crystal	symmetry	system	experiment	method	remark	highest zone-center phonon [cm⁻¹]
GeTa3C3Sn	#38	-	-	PET-OMat-S (machine-learned potential)	without LO-TO splitting	617
Sc4As3S	#65	keeping the Sc4As3Se lattice	-	PBEsol	without LO-TO splitting	275
NbInO2	#166	keeping the VInO2 lattice	-	MACE-MPA-0 (machine-learned potential)	without LO-TO splitting	537
CaAlSiN3	P21	-	-	PET-MAD-S 1.6 (machine-learned potential)	without LO-TO splitting	902
Ac2O3	P-3m1	at 16 GPa	-	PET-OMat-S+D3(BJ) (machine-learned potential)	without LO-TO splitting	471
CsBrF6	#166	+0.75% isotropic strain within the (11-20) plane	unstrained CsBrF6 (R-3): highest zone-centre phonon 562 cm⁻¹ (powder, Raman)	r2SCAN	without LO-TO splitting	559
Hf2SnS6	P-3m1	at 1.5 GPa	-	r2SCAN+D3(BJ)	without LO-TO splitting	370
ZrNbAs	#139	keeping the ZrNbSb lattice	-	PET-OMat-S (machine-learned potential)	without LO-TO splitting	204
Cs2WO2S2	#15	-	-	r2SCAN	without LO-TO splitting	903
TaNb2Au6	#166	at 8 GPa	-	PBEsol	without LO-TO splitting	208
BaMgAu2Sn	#119	-	-	r2SCAN	without LO-TO splitting	199
CsScGeBr6	#149	at 4 GPa	-	r2SCAN	without LO-TO splitting	274